Simulation summary

DFT (PBEsol) predicts that AuAg2 [P-3m1] has a density of states N(E) averaged over approximately EF ± 0.2 eV of 0.267 states/eV per atom, an avg. Fermi velocity vF of 12.99 10⁵ m/s, a Hill-averaged shear modulus GH of 32.91 GPa, an E_Hill of 91.42 GPa, a second-order elastic constant C11 of 188.1 GPa and a second-order elastic constant C12 of 116.2 GPa. DFT (LDA) predicts that RhCa8 [Fm-3m] (remark: without LO-TO splitting) has a highest phonon wavenumber at q = 0 (without LO–TO splitting) of 235 cm-1. TPSS predicts that BiNi6Ti [P4/mmm] (remark: doubtful: it includes the strain energy of another functional's geometry) has an E_form of -0.16 eV/atom. r2SCAN+rVV10 gives Ag2LaNaCl6 [R3] (at 6 GPa) a calculated smallest direct gap of 3.235 eV. hybrid DFT (HSE06) predicts that AuNa2K3O2Te [P-4m2] (under biaxial strain of +1% in the (001) plane) has a (001) out-of-plane strain of -0.463 %. PET-OMat-S (machine-learned potential) predicts that Cu2ZnSiS2Se2 [P1] has a Hill-averaged shear modulus GH of 31.93 GPa, an E_Hill of 83.27 GPa, a Hill-averaged Poisson ratio of 0.304, a vL (polycrystal) of 4.965 km/s, a vt (polycrystal) of 2.636 km/s and a Debye temperature ΘD from the average sound velocity of 323.1 K. SG4 gives SnAg3Pt4 [I4/mmm] (remark: doubtful: the k-mesh, or the interpolation on it, may be too coarse) a density of states N(E) averaged over approximately EF ± 0.2 eV of 0.345 states/eV per atom. PET-OMat-S (machine-learned potential) predicts that NbMn3Te4 [P-43m] has a minimum optical phonon frequency ω_min at the Γ point (imaginary modes negative) of 25.64 cm-1. EAM (force field) predicts that FeNi3 [P6_3/mmc] has a Hill-averaged shear modulus GH of 123.6 GPa, an E_Hill of 316.6 GPa, an energy relative to the Pm-3m phase of 36.54 meV atom⁻¹, a Hill-averaged Poisson ratio of 0.281, a vL (polycrystal) of 6.626 km/s and a vt (polycrystal) of 3.658 km/s. r2SCAN+D3(BJ) predicts that yttrium oxide iodide [R-3m] (under biaxial strain of +2.4% in the (0001) plane) has a volume per atom of 24.3 Å^3/atom. PET-OMat-S (machine-learned potential) predicts that Al2In4N3Sb3 [P3m1] (remark: without LO-TO splitting) has a highest phonon wavenumber at q = 0 (without LO–TO splitting) of 618 cm-1. TPSS predicts that Al4Ir5Hf [P4/mmm] has a volume per atom of 14.3 Å^3/atom. DFT (PBEsol) gives YFeIn [C2/m] (at 6 GPa) a longest In bond length in the first coordination shell of 2.667 angstrom and a relative change in volume ΔV/V0 of -5.970 %. r2SCAN+rVV10 predicts that In7P4As3 [R3m] (ordered R3m structure with 14% unlike-atom pairs) (remark: doubtful: it includes the strain energy of another functional's geometry) has an energy relative to the R3m ordering with 29% unlike pairs of -0.146 meV atom⁻¹. r2SCAN+D3(BJ)-ATM predicts that C13H10N4O5 [C2] (under biaxial strain of +3% in the (010) plane) has a volume per atom of 10.0 Å^3/atom. Experimentally, unstrained C13H10N4O5 (C2) has a volume of 9.89 Å³/atom (120 K, diffraction). DFT (r2SCAN) gives ZnPd2MnSc4 [R-3m] a compression modulus of 108 GPa.